Calculated properties

We ran r²SCAN+rVV10 on InSbSe (C2/m, No. 12) and found that its mean atomic volume is 32 Å^3/atom.
When GaInO₃ (Ibca, No. 73) is calculated with r2SCAN, the mean atomic volume is 11 Å^3/atom. When GaInO3 (P63/mmc) is measured, the volume is 11.42 Å³/atom (diffraction).
We ran r2SCAN on La₂OSb (P4/nmm, No. 129) and found that its mean atomic volume is 26 Å^3/atom.
We ran r²SCANh on Ag₂GaInTe₄ (I-4, No. 82) and found that its mean atomic volume is 32 Å^3/atom.
We ran r²SCAN+rVV10 on Ge₂Te₃ (P-3, No. 147) and found that its mean atomic volume is 36 Å^3/atom.
We ran r2SCAN on Sc₄SeTe₂ (R-3m, No. 166) and found that its mean atomic volume is 24 Å^3/atom.
We ran PBEsol on Ge₂Ta₃ (P4/mbm, No. 127) and found that its mean atomic volume is 16 Å^3/atom.
We ran r²SCAN+rVV10 on Bi₅S₈ (F-43m, No. 216) and found that its mean atomic volume is 30 Å^3/atom.